Calculated properties

GaCrVN (Pnma) / DFT (r2SCAN) / V/N 12 A^3/atom
VAlSeS3 (P1) / r²SCAN+rVV10 / calculated density 3.50 g/cc / energy relative to the most stable decomposition products 35 meV per atom / cohesion energy 4.45 eV atom⁻¹
Cr2GaC (P63/mmc) / DFT (r2SCAN) / bulk modulus B 145 GPa; vs measured: bulk modulus = 188 GPa (powder, synchrotron XRD in a diamond anvil cell to 50 GPa)
BF6P (P2_12_12_1) / r²SCAN+rVV10 / calculated density 2.32 g/cc / energy relative to the most stable decomposition products 20 meV per atom / cohesion energy 4.66 eV atom⁻¹
BiCu3SnS4 (P1) / r²SCAN+rVV10 / V/N 21 A^3/atom
perovskite NbCaO3, double counting: following, bands: pbesol, kelvin: 600 / PBEsol+DMFT at 600 K, paramagnetic / gap in the paramagnetic DMFT spectral function 0.0 eV / mass enhancement m*/m from DFT+DMFT 1.37 / γ_DMFT per f.u. 7.6 mJ/(mol K²) / maximum persistent local moment μ_loc (one Cartesian component, paramagnetic DMFT) 0.28 Bohr magnetons / largest instantaneous local magnetic moment along one axis from DMFT 1.50 Bohr magnetons
Bi4Se5 (P-3m1) / r²SCAN+rVV10 / V/N 30 A^3/atom
Fe3VN4 (P-43m) / DFT (PBEsol) / formation energy from the elements -0.4 eV atom⁻¹
Al3MgO (P4/mmm) / DFT (r2SCAN) / calculated density 2.80 g/cc / energy relative to the most stable decomposition products 240 meV per atom / cohesion energy 4.01 eV atom⁻¹ / density of states at the Fermi energy 0.22 per eV per atom
Ti4Co2N3 (P4/mmm) / DFT (PBEsol) / bulk modulus B 262 GPa
Cu2PSe4F (I4/mmm) / r²SCAN+rVV10 / formation energy from the elements -0.3 eV atom⁻¹
YFeSi (Pnma) / DFT (r2SCAN) / net magnetic moment μ 0.0 μB per atom
TlRbI2Br2 (Pnna) / hybrid DFT (HSE06) / V/N 47 A^3/atom
NbNi3P3 (Pmmn) / r²SCAN+rVV10 / V/N 13 A^3/atom
Li3Hf2Cu3 (P4/mmm), (001) surface / DFT (r2SCAN) / surface energy per unit area 0.4 J m-2
Co4SmB4 (P4_2/n) / DFT (r2SCAN) (remark: 4f levels left out) / theoretical band gap 0.0 eV
CoMn6Nb4Si (11-22) surface (P-3m1), spin-unpolarized / DFT (PBEsol) / surface energy per unit area 3.2 J m-2
In3AsS6 (C2) / r²SCAN+rVV10 / formation energy from the elements -0.6 eV atom⁻¹
Co3TcV2Si2 (Pn-3m) / DFT (r2SCAN) / V/N 12 A^3/atom
Pd5CoTe (P4/mmm), double counting: fixed, bands: r2scan, kelvin: 600 / r²SCAN+DMFT at 600 K with a fixed double counting, paramagnetic / gap in the paramagnetic DMFT spectral function 0.0 eV / maximum persistent local moment μ_loc (one Cartesian component, paramagnetic DMFT) 1.91 Bohr magnetons / largest instantaneous local magnetic moment along one axis from DMFT 1.99 Bohr magnetons
CrSbSe3 (Pnma) / r²SCAN+rVV10 / formation energy from the elements -0.6 eV atom⁻¹
VB2O4 (P2_1), transition: Néel / HSE06 fit to orders / Curie–Weiss temperature Θ_CW from a spin-model fit to HSE06 energies of magnetic orders -83 K
Ti2MoFe6 (R-3m), (10-11) surface / DFT (r2SCAN) / surface energy per unit area 2.6 J m-2
Fe3YSr2O8 (P4/mmm) / r²SCAN+U / net magnetic moment μ 0.0 μB per atom